CsTiO2 (I-42d) / r2SCAN+U / net moment: 0.00 μB/atom
La6Sn3I2Cl4 (P-3m1) / r2SCAN+rVV10 / density: 5.19 g/cm³ / energy above competing phases: 17 meV/atom / cohesive energy: 4.71 eV/atom
Sr3Cr2W2O12 (Pn-3m) / r2SCAN+U / largest atomic moment: 2.34 μB / magnetisation: 0.00 T / lead of parallel spins over the best other order: -35 meV per magnetic atom
lead tungstate (PbWO4) (I4_1/amd) / r2SCAN+rVV10 / volume: 17.1 Å³/atom; vs experiment: PbWO4 (I41/a): volume 14.91 Å³/atom (1 K, diffraction)
CaMoN2 (R3m) / r2SCAN meta-GGA / energy of formation: -1.01 eV/atom
Ni6ZnSn (Fm-3m) / r2SCAN meta-GGA / volume: 11.9 Å³/atom
Li3CrN3 (C222_1) / r2SCAN meta-GGA / volume: 9.9 Å³/atom
Rb2Pt (P6_3/mmc) / r2SCAN meta-GGA / density: 6.01 g/cm³ / energy above competing phases: 143 meV/atom / cohesive energy: 2.39 eV/atom